Simulation summary

formula; symmetry; experiment; functional; result
CsCl-type CsI; Pm-3m; bulk modulus 13 GPa (cubic, polycrystal, 293 K); rev-vdW-DF2; bulk modulus 13 GPa
Cu3KS2; C2/m; volume 18.23 Å³/atom (diffraction); HSEsol; volume 17.5 Å³/atom